DFT results

Task: estimate the LDA result for Ni2Al5(110) surface (space group C2/m) (10.6-Å-thick slab).
Answer: density of states within about 0.2 eV of the Fermi level 0.445 states/eV per atom

Q: What does rev-vdW-DF2 give for neutral molybdenum on the niobium site (MoNb) in MoNbSe4 (space group P-6m2) (pure-element reservoirs, 24-atom supercell)?
A: The formation energy is 0.52 eV.

Task: estimate the PET-MAD-S 1.6 (machine-learned potential) result for AgCuSn(001) surface (space group I4/mmm) (12.6-Å-thick slab).
Answer: surface energy 0.55 J/m2

Task: estimate the PBE result for lithium metagermanate(110) surface (space group Cmc21) (9.5-Å-thick slab) (remark: doubtful: it includes the strain energy of another functional's geometry).
Answer: surface energy 0.84 J/m2

Q: What does PBEsol give for In2AlNSb2(11-20) surface (space group P3m1) (6.2-Å-thick slab)?
A: The surface energy is 0.33 J/m2.

Q: What does r2SCAN+D3(BJ) give for a neutral Al vacancy (next to 1 As, 1 P and 2 Sb) in Al3PAsSb (space group Cm) (54-atom cell, from the pure elements) (remark: doubtful: it includes the strain energy of another functional's geometry)?
A: The formation energy is 3.27 eV.

Task: estimate the SCAN result for a neutral missing zinc atom (VZn) (site 2 of 3) in MgHgZn3S5 (space group Cm) (30-atom supercell) (remark: doubtful: the moment doesn't fit the electron count, so bands are partly filled on this k-mesh).
Answer: net spin moment of the cell 1.735 μB and largest spin moment on one atom 0.239 μB

Task: estimate the PBE0@PBE result for HInO2(100) surface (space group Pmn21) (8.1-Å-thick slab).
Answer: calculated smallest direct gap 4.095 eV
Measurements on HInO2 (Pmn21) find an optical gap of 3.7 eV (at an unstated temperature, by diffuse reflectance, on a powder).

Task: estimate the HSE06@PBE result for zinc blende aluminium phosphide(110) surface (space group F-43m) (17.5-Å-thick slab).
Answer: calculated smallest direct gap 2.327 eV
Experiment gives bulk AlP (F-43m) a smallest direct gap of 3.62 eV (experimental value from Madelung's handbook).

Task: estimate the rev-vdW-DF2 result for a sheet of SnGeSeS.
Answer: calculated band gap 0.72 eV

Q: What does PBE give for tin replacing arsenic (SnAs) in Sr3As2O8 (space group R-3m) (1 of 4 replaced)?
A: The net spin moment of the cell is 1 μB and the largest spin moment on one atom is 0.266 μB.

Q: What does PBE+rVV10L give for alpha-tin(II) sulfide(010) surface (space group Pnma) (6.0-Å-thick slab)?
A: The calculated band gap is 0.86 eV.
In the lab, bulk SnS (orthorhombic, Pnma) shows a band gap of 1.08 eV (single crystal, 300 K, indirect, optical absorption).

Q: What does PBE give for Al4PAs2Sb (space group P3m1)?
A: The bulk modulus is 64 GPa.

Task: estimate the PBEsol result for cubic boron nitride(110) surface (7.7-Å-thick slab).
Answer: ionization potential 6.63 eV

Q: What does PBEsol give for AuCu3Sn4(10-10) surface (space group P-3m1) (7.4-Å-thick slab)?
A: The work function is 4.20 eV.

Q: What does PBEsol give for TiW2CN2 (space group P-6m2)?
A: The lowest optical phonon at the zone centre (negative if imaginary) is 147.4 cm⁻¹.

Task: estimate the PBEsol result for the (11-20) surface of hexagonal FeTe (space group P63/mmc) (6.0 Å film).
Answer: mean distance to the nearest neighbour 2.527 Å, distance between the film's outermost nuclei 4.200 Å and shortest distance between two atoms 2.491 Å

Q: What does r2SCAN give for PtPdSi2(010) surface (space group Pmn21) (16.7-Å-thick slab) (remark: doubtful: it includes the strain energy of another functional's geometry)?
A: The surface energy is 1.67 J/m2.

Q: What does PBE0@PBE give for an isolated sheet of BiSb3Se2Te4 (space group Cm) (1L)?
A: The calculated band gap is 1.60 eV.

Task: estimate the r2SCAN result for the (0001) surface of Mn3Sn (space group P63/mmc) (6.4 Å film).
Answer: magnetic moment 2.48 μB/atom

Q: What does vdW-DF-cx give for the (11-20) surface of Ga2AlAsSb2 (space group P3m1) (6.5 Å film)?
A: The electron affinity is 4.75 eV.

Task: estimate the PET-OMat-S (machine-learned potential) result for YCu2Er (space group Fm-3m).
Answer: volume 20.5 Å³/atom

Task: estimate the PBE result for the (010) surface of Ge2Sc2Se2Te3 (space group Cm) (5.7 Å film).
Answer: ionization potential 4.70 eV

Task: estimate the PBE result for ZrMoS4 (space group Pmmn).
Answer: density of states within about 0.4 eV of the Fermi level 0.566 states/eV per atom